DFT-HSE06 gives the (0 1 0) face of Ge2BiSbTe5 (space group Cm, no. 8) (12.3 Å thick film) (remark: doubtful: differences from other cells or methods may come from unequal k-meshes, smearings or other settings) a calculated band gap of 1.2 eV. HSE06@PBE gives In2SeS (space group P3m1, no. 156) a calculated band gap of 1.2 eV. DFT-r2SCAN gives the (1 0 0) face of TlCu2Se2 (space group I4/mmm, no. 139) (3.8 Å thick film) a calculated band gap of 0.0 eV. PBE+D3(BJ) gives a (10-10) surface slab of cadmium selenide (around 15 Å in thickness) a calculated band gap of 1.1 eV. DFT-PBE gives the (1 0 0) face of Pb3S2Se (space group Imm2, no. 44) (4.3 Å thick film) a calculated band gap of 1.7 eV. Measurements on Sb4Se3S3 (alloy, Pnma) find a band gap of 1.33 eV (nanostructure, optical absorption). DFT-HSE06 predicts that Sb4Se3S3 (space group Cm, no. 8) has a calculated band gap of 0.3 eV. r2SCAN+D3(BJ) gives Te5Se (space group C2, no. 5) a calculated band gap of 0.5 eV. HSEsol gives the (11-20) face of VInC2 (space group R3m, no. 160) (8.5 Å thick film) a calculated band gap of 0.8 eV. HSE06@PBE gives the (0 1 0) face of AlGa2As3 (space group Imm2, no. 44) (18.3 Å thick film) a calculated band gap of 1.6 eV. DFT-PBEsol gives the (100) surface of Ir3Ni2 (space group C2/m) (11.3 Å film) a calculated band gap of 0.0 eV. AM05 predicts that Cu2ScN2Cl (space group P-6m2, no. 187) has a calculated band gap of 0.0 eV. DFT-PBE gives the (1 0 0) face of Pd3Na (space group I4/mmm, no. 139) (7.9 Å thick film) a calculated band gap of 0.0 eV. rev-vdW-DF2 gives W2TaN3 (space group Pm, no. 6) a calculated band gap of 0.0 eV. GW (G0W0@PBEsol) predicts that thortveitite (scandium disilicate) (space group C2/m, no. 12) has a calculated band gap of 7.3 eV. Measurements on bulk ZrTiO4 (alloy, Pbcn) find a band gap of 3.65 eV (diffuse reflectance at room temperature). DFT-PBEsol predicts that the (1 0 0) face of zirconium titanate (space group I-4m2, no. 119) (3.9 Å thick film) has a calculated band gap of 3.5 eV. RPBE predicts that the (1 1 0) face of L10 AuAg (space group P4/mmm, no. 123) (10.3 Å thick film) has a calculated band gap of 0.0 eV. Experimentally, SnSe2 (P-3m1) has a band gap of 1.03 eV. optB88-vdW predicts that 1T-tin diselenide has a calculated band gap of 0.3 eV. RPBE gives Ge2Sn3Si3 (space group R3m) a calculated band gap of 0.0 eV. DFT-PBEsol predicts that the (0 0 1) face of Nb3CN2 (space group Immm, no. 71) (4.7 Å thick film) has a calculated band gap of 0.0 eV. In experiments on bulk PdBi (orthorhombic, Cmc21), the band gap is 0 eV (a metal, no gap). PW91 predicts that the (10-10) face of PdBi (space group P6_3/mmc, no. 194) (11.2 Å thick film) has a calculated band gap of 0.0 eV. As measured, WO3 (hexagonal, P6/mmm) has an optical gap of 3.17 eV (nanostructure, hydrothermal nanosheet film grown with 20% ethanol, UV-Vis Tauc plot). r2SCANh gives hexagonal WO3 (space group P6/mmm) a calculated band gap of 1.6 eV. DFT (LDA) predicts that PbSn3Cs4Br12 (space group Im-3m, no. 229) has a calculated band gap of 0.6 eV. DFT-r2SCAN predicts that Al3Ag2 (space group C2/m, no. 12) has a calculated band gap of 0.0 eV. DFT-PBE predicts that the (0 1 0) face of AlGaSe3 (space group Cc, no. 9) (6.8 Å thick film) has a calculated band gap of 1.5 eV.